Calculated properties

Compound	Space group	System	Functional	Remark	Result	measured
MgB2ZrO6	R-3	-1.5% biaxial strain in the (0001) plane	HSE06@PBE	-	theoretical minimum direct band gap 6.614 eV	-
CdInAlO4	-	two-dimensional crystal	PBE+D3(BJ)	doubtful: the gap is so narrow that the bands may be inverted	mh* (harmonic average over directions) 0.590 m_e	-
L12 Pd3Fe	-	+2.4% biaxial strain in the (001) plane, other dimensions held	DFT-PBEsol	-	net magnetization 1.08 μ_B/atom	unstrained Pd3Fe (Pm-3m): net moment = 1.1 μB/atom (reduced to 0 K, by magnetic induction measurements)
tungsten trisulphide (WS3)	Pm-3m	-	DFT (LDA)	-	average volume per atom 24.5 Å^3/atom	-